WNb2Rh3 (space group P4/mmm); r2SCAN+rVV10; volume: 15.1 Å³/atom
Cu2Ga4As2Se3S (space group C2); r2SCAN+D3(BJ); volume: 21.2 Å³/atom
SrRuRhP2 (space group I-4m2); AM05; volume: 18.0 Å³/atom
Y3Sc2In2N7 (space group R-3m); r2SCAN meta-GGA; volume: 13.1 Å³/atom
CdBe2STe2 (space group C222); PET-OMAD-S (machine-learned potential); volume: 20.6 Å³/atom
Ca3SeSiC2 (space group Cmmm); r2SCAN meta-GGA; volume: 25.2 Å³/atom
HgZn3Te4 (space group R3m); DFT-LDA; volume: 28.9 Å³/atom
ZrNi2Si2 (space group I4/mmm), +1.2% (001) biaxial strain; HSE06 hybrid DFT; volume: 13.6 Å³/atom [experimental value: unstrained ZrNi2Si2 (I4/mmm): volume 13.61 Å³/atom (diffraction)]